When Mg2Ge (Fm-3m) is measured, the formation enthalpy is -103 kJ/mol (least negative of the published measurements). We ran vdW-DF3-opt2 on magnesium germanide in #129 and found that its ΔHf is -0.22 eV atom⁻¹.
We ran vdW-DF-cx on Hf2AlSiGe in #8 and found that its DOS within ~0.4 eV of EF is 0.391 states/eV per atom.